Computed values

When Au2CaSiSe2Te2 [C2] is calculated with hybrid DFT (HSE06) (remark: doubtful: the cell's symmetry or starting geometry may have kept it from a lower structure), the calculated minimum vertical band gap is 0.787 eV.

We ran DFT (LDA) on PtS₆F₂ [C2/m, monoclinic] (in the NiS₆F₂ lattice) and found that its calculated minimum vertical band gap is 1.482 eV.

Measurements on In0.2Al0.8N (alloy, P63mc) find a band gap of 4.44 eV (film, in the basal plane, 300 K, spectroscopic ellipsometry). When ordered In₀.₂Al₀.₈N [R3̄m, rhombohedral] ((0001) plane strained biaxially by -1.6%) is calculated with hybrid DFT (HSE06), the calculated minimum vertical band gap is 4.654 eV.

When NaMg2AlTe4 [I-42m] is calculated with hybrid DFT (HSE06), the calculated minimum vertical band gap is 3.051 eV.

As measured, InTe (tetragonal TlSe-type, I4/mcm) has a band gap of 0.4 eV (77 K, scanning tunnelling spectroscopy). When indium(II) telluride (InTe) [C2/m, monoclinic] is calculated with DD-r2SCANH+SOC, the calculated minimum vertical band gap is 1.467 eV.

When Y2Br4ICl [Cm] is calculated with HSE06+D3, the calculated minimum vertical band gap is 4.731 eV.

We ran DFT (LDA) on Ga₃BiSeTe₅ [Cm, monoclinic] (remark: doubtful: the gap is so narrow that the bands may be crossed or inverted) and found that its calculated minimum vertical band gap is 0.107 eV.

When SrCaTi2N4 [P4mm] is calculated with TASK, the calculated minimum vertical band gap is 1.489 eV.

When SrMg₂P₂ [P3̄m1, trigonal] (+2.4% axial strain in the [0001] direction) is calculated with TASK, the calculated minimum vertical band gap is 3.309 eV.

We ran optB88-vdW on sulfuric anhydride (SO₃) [P2₁/c, monoclinic] and found that its calculated minimum vertical band gap is 4.801 eV.

When BeCdHgTe₃ [P3m1, trigonal] is calculated with hybrid DFT (HSE06), the calculated minimum vertical band gap is 1.340 eV.

As measured, BiSI (Pnma) has a smallest direct gap of 1.63 eV (room-temperature photoluminescence peak). When bismuth sulfide iodide (BiSI) [P3m1, trigonal] is calculated with HSE06+D3, the calculated minimum vertical band gap is 2.708 eV.

We ran HISS on PtSBr₂ [P2₁/m, monoclinic] ((100) plane strained biaxially by -2%) and found that its calculated minimum vertical band gap is 2.685 eV.

When Sn₅PbAs₆ [Cm, monoclinic] is calculated with HSE06+D3(BJ), the calculated minimum vertical band gap is 0.372 eV.

We ran evGW0@r2SCAN on GeAs₂Te₄ [R3̄m, rhombohedral] ((0001) plane strained biaxially by +2.4%) (remark: doubtful) and found that its calculated minimum vertical band gap is 0.398 eV.

We ran GW (G0W0@HSE06) on Sn₂ZrS₃Se₃ [P3m1, trigonal] (2 GPa) and found that its calculated minimum vertical band gap is 1.870 eV.